When NbIn (P4/mmm, tetragonal) is calculated with r2SCAN, the density ρ is 8.87 g cm⁻³, the formation energy with respect to competing phases is 87 meV per atom, the cohesive energy per atom is 4.44 eV/atom and the D(E$_F$) is 0.58 per eV per atom.

When ZnInAlO4 (Cmcm) is calculated with r²SCANh, of the electrons alone, at long wavelengths, the birefringence is 0.032 and the n is 1.875.

We ran r2SCAN on Hf$_4$SiN$_2$ (Cmcm, orthorhombic) and found that its rms Fermi velocity is 3.46 10⁵ m/s, its ω$_p$,a is 3.57 eV, its plasma frequency along the b axis is 2.06 eV and its ω$_p$ (E ∥ c) is 2.73 eV.

When ZnHfN$_2$ (P3m1, trigonal) is calculated with an optimally tuned hybrid (PBE-based, with a spin-orbit correction), the theoretical difference between the minimum direct gap and the fundamental gap with the optimally tuned hybrid functional is 0.32 eV.

We ran HSE06 on CuGa$_3$As$_2$Te$_2$ (P-4m2, tetragonal) and found that its BTE-calculated κ$_{latt}$ in the direction of easiest heat flow at 300 K (DFT-HSE06) is 13.65 W/(m·K).

When Y$_6$WO$_{12}$ (R-3, rhombohedral) is calculated with DD-r²SCANH with spin-orbit coupling, the theoretical E$_{gap}$ is 5.3 eV.

We ran r²SCAN+rVV10 on CaBi$_4$S$_7$ (C2/m, monoclinic) and found that its bulk modulus B is 43 GPa.

We ran Boltzmann equation in r²SCAN, with Zn's mass set to 24.3 on trirutile ZnSb$_2$O$_6$ (temperature: 300, mass of: Zn, mass: 24.3) and found that its r2SCAN Boltzmann-transport lattice thermal conductivity κ$_{lat}$ at 300 K, averaged over x, y and z, with the mass of one element artificially changed is 19.83 W/(m·K), its lattice thermal conductivity along the most conductive direction at 300 K (BTE, r2SCAN, atomic mass of one element changed) is 22.35 W/(m·K), its lowest directional κ$_L$ at 300 K (r2SCAN, phonon BTE, mass of one element altered) is 18.57 W/(m·K), its κ$_L$,max/κ$_L$,min at 300 K (r²SCAN, BTE, mass of one element modified) is 1.20, its direction-averaged κ$_L$ at 300 K without isotope scattering (r2SCAN phonon BTE, modified atomic mass for one element) is 20.02 W/(m·K) and its mean relative phonon linewidth at 300 K (BTE, r2SCAN, one element's mass changed) is 1.05 %.

We ran r²SCAN+D4 on Sb2Te3 (C2/m) and found that its shear modulus of elasticity is 8 GPa and its Young modulus is 21 GPa. Experiment gives Sb2Te3 (R-3m) a shear modulus of 18 GPa (polycrystal, 300 K, resonant ultrasound) and a Young's modulus of 45 GPa (polycrystal, 300 K, resonant ultrasound).

When Al$_4$SnO$_8$ (C2/m, monoclinic) is calculated with HSE06, the net magnetic moment μ is 0.0 μB/atom.

We ran r2SCAN on Nd$_2$Zn$_6$Ge$_3$ (P-62m, hexagonal) and found that its mean interband contribution to Im ε between 800 and 2500 nm is 20.0, its mean absorption cross section per unit volume of a small sphere in water at wavelengths from 700 to 1350 nm is 2.14 μm² per μm³ and its mean absorption cross section per unit volume of a small sphere in water at wavelengths from 400 to 700 nm is 8.3 μm² per μm³.

When ScMg$_2$Zn (Pmma, orthorhombic) (spin-orbit: if heavy) is calculated with r2SCAN, the r2SCAN resistivity of a square wire of width 8 nm at 300 K, including any spin-orbit correction is 41.1 μΩ·cm.

When Hf$_2$MoAl$_3$ (Cmcm, orthorhombic) is calculated with r2SCAN, the density ρ is 8.48 g cm⁻³, the cohesive energy per atom is 5.31 eV/atom and the D(E$_F$) is 0.542 per eV per atom.

We ran r2SCAN on Cu$_6$MoO$_8$ (Pm-3, cubic) and found that its density ρ is 6.27 g cm⁻³, its formation energy with respect to competing phases is 141 meV per atom and its cohesive energy per atom is 4.38 eV/atom.

When MgBeSn$_2$As$_4$ (I-4, tetragonal) is calculated with phonons at Γ and the response to a field (r²SCAN+rVV10), the static permittivity entered in the AMSET transport calculation is 13.1 and the effective energy of the polar optical phonons is 30 meV.

We ran r²SCAN+U on ScVO$_3$ (Ibca, orthorhombic) (temperature: 300) and found that its relative weight of four-phonon processes in the scattering of heat-conducting phonons at 300 K (r2SCAN+U Boltzmann transport) is 2.1 %, its MFP above which phonons contribute half of κ$_L$ at 300 K from the Boltzmann transport equation with r²SCAN+U is 87.2 nm and its increase in κ$_L$ for isotopically pure versus natural material at 300 K in r2SCAN+U is 0.03 %.